DFT results

[an estimate of Ce³⁺'s light (PBEsol ΔSCF and a learned potential's force constants, scaled to measurement)] tetragonal AlCa2FO4Sr in I4/mcm, No. 140: estimated Ce³⁺ 5d–4f photoluminescence (PL) energy = 2.96 eV
[r²SCAN] cubic CeHfO16Th6 in F-43m, No. 216: calculated band gap Eg = 2.18 eV
[r²SCAN+rVV10] orthorhombic H3NSe2Zn2 in Pmn21, No. 31: mass density = 4.16 g/cm^3, decomposition energy ΔEd (compound minus competing phases) = -16 meV/atom, cohesive energy Ec = 3.18 eV per atom
[r²SCAN+rVV10] orthorhombic CdCs2Te2 in Ibam, No. 72: E_form = -1.09 eV per atom
[r²SCAN+rVV10] CsTl(SeH)2 in I4/m: mass density = 5.42 g/cm^3, decomposition energy ΔEd (compound minus competing phases) = 21 meV/atom, cohesive energy Ec = 2.75 eV per atom
[r²SCAN+rVV10] tetragonal AgAlBe2Te4 in I-4, No. 82: modulus of rigidity = 27 GPa, modulus of elasticity in tension = 71 GPa
[r²SCAN] trigonal N18Na2Ti15 in P-31m, No. 162: volume per atom = 10.4 Å3/atom
[r²SCAN+rVV10] orthorhombic AsBa2KO in Pnma, No. 62: mass density = 4.73 g/cm^3, decomposition energy ΔEd (compound minus competing phases) = 28 meV/atom, cohesive energy Ec = 3.97 eV per atom
[r²SCAN] monoclinic Ga2Ge2O7 in C2/c, No. 15: bulk modulus = 105 GPa
[r²SCAN] monoclinic GaPt2Si (001) surface in P21/m, No. 11: E_vac − EF = 4.16 eV
[HSE] CsCuZrSe3 in Cmcm: calculated band gap Eg = 1.01 eV
[r²SCAN+rVV10] orthorhombic Cl4Cs2Ge (010) surface in P21212, No. 18: ionization energy = 5.81 eV